1. Sc₂BN₃ (space group I4/mmm, #139): DFT (PBE) elastic modulus C33 457.9 GPa, elastic modulus C44 58.07 GPa
2. sinoite (disilicon dinitride oxide), uniaxial strain ε = +2.4% along [010]: PET-OMat-S (machine-learned potential) total energy per atom referenced to zero strain 4.872 meV/atom, applied uniaxial stress (σ > 0 for tension) 5.294 GPa
3. ordered Sn₀.₅Ge₀.₁₂₅Si₀.₃₇₅ (space group R3m, #160), +1% (0001) biaxial strain: r2SCAN meta-GGA electronic DOS in a window of about ±0.2 eV centered on the Fermi energy 0.125 states/eV per atom
4. Ga6NP5 (space group C222), +1.2% biaxial strain in the (001) plane: DFT (PBE) electron band mass 0.09 m0
5. Ba₂ZrTiO₆ (space group P4/mmm, #123), -1.5% (110) biaxial strain: PET-OMAD-S (machine-learned potential) total energy per atom referenced to zero strain 6.688 meV/atom, average in-plane stress (σxx + σyy)/2 (tensile > 0) -5.440 GPa
6. Sr₃Fe₈B₆ (space group Fmmm, #69): DFT (PBE) ΔEf -0.06 eV per atom
7. Fe₂GaSb (space group P2₁, #4), under biaxial strain of -2.4% in the (001) plane, other dimensions fixed: DFT (PBE) net spin moment 0.57 μB per atom
8. BaAl₂HfO₆ (space group P4/mmm, #123): DFT-LDA computed minimum direct band gap 2.404 eV
9. WZ indium phosphide, +1.6% strain along [11̄00], no Poisson relaxation: DFT (PBEsol) lowest zone-center optical phonon frequency (negative if imaginary) 53.16 1/cm
10. rutile TiO2 (space group P42/mnm), +1% uniaxial strain along [001]: GFN1-xTB (tight binding) total energy per atom referenced to zero strain 0.715 meV/atom, applied uniaxial stress (σ > 0 for tension) 2.431 GPa
11. yttrium scandate (space group P3m1, #156): SevenNet-l3i5 (machine-learned potential) ΔEf -3.44 eV per atom
12. LiCu₃In₂ (space group P3̄m1, #164): DFT (PBE) unit cell dimension a 4.245 angstrom, lattice constant c 14.47 angstrom, ρ 6.280 g/cm3, average nearest-neighbour interatomic distance 2.547 angstrom
13. CoPtNi₆Si₄ (space group Pm, #6), +1.6% strain along [010], no Poisson relaxation: DFT (PBE) average nearest-neighbour interatomic distance 2.337 angstrom, shortest bond length from Co to its first coordination sphere 2.323 angstrom, first-shell Co bond distance (max.) 2.851 angstrom
14. Ba3HfZr2O9 (space group P4/mmm): MACE-MPA-0 (machine-learned potential) atomic volume 15.2 Å³ per atom
15. VTiSi2 (space group P21/m): DFT (PBE) electronic DOS in a window of about ±0.2 eV centered on the Fermi energy 0.685 states/eV per atom
16. palladium oxide (space group Fm3̄m, #225): DFT (PBE) (remark: doubtful: a missing or small moment may come from starting with too little spin, or none) ΔEf 0.05 eV per atom; vs experimental value: PdO (P42/mmc): formation enthalpy = -27.37 kcal/mol
17. TaWS₄ (space group P3̄m1, #164), -2.4% (0001) biaxial strain: PBE+D3(BJ) unit cell dimension a 3.150 angstrom, lattice constant c 24.23 angstrom, ρ 7.863 g/cm3, average nearest-neighbour interatomic distance 2.420 angstrom, shortest bond length from S to its first coordination sphere 2.406 angstrom, first-shell S bond distance (max.) 2.435 angstrom
18. wurtzite indium nitride: PBE+D3(BJ) atomic volume 16.2 Å³ per atom; vs experimental value: volume = 15.39 Å³/atom (diffraction)
19. MnZnTiO₄ (space group Imma, #74): rigid-ion Morse (force field) lowest zone-center optical phonon frequency (negative if imaginary) 121.2 1/cm
20. KBaFeO3 (space group Cmce): PBE+U unit cell dimension a 5.897 angstrom, lattice parameter b 11.67 angstrom, lattice constant c 12.92 angstrom; vs experimental value: a = 5.804, b = 11.528, c = 12.776 Å (diffraction, on the paper's own axes)
21. WMoSe3Te, sheet, +1.5% uniaxial strain along a shortest lattice vector: HSE06@PBE (remark: doubtful) ionization potential 5.41 eV
22. RbLaSn₂O₆ (space group P4/mmm, #123), -0.75% (100) biaxial strain: DFT (PBEsol) total energy per atom referenced to zero strain 1.807 meV/atom, average in-plane stress (σxx + σyy)/2 (tensile > 0) -2.595 GPa
23. LaTiAl₂O₆ (space group P4/mmm, #123): DFT (PBE) electronic DOS in a window of about ±0.2 eV centered on the Fermi energy 0.194 states/eV per atom, spin polarization ratio near the Fermi energy 99.99 %, largest atomic spin magnetic moment 0.963 μB
24. potassium bromide (space group Fm3̄m, #225), same cell size and shape as KCl: DFT (PBEsol) static k value 4.4; vs experimental value: unstrained KBr (B1, Fm-3m): static permittivity = 4.9 (100 Hz to 10 GHz)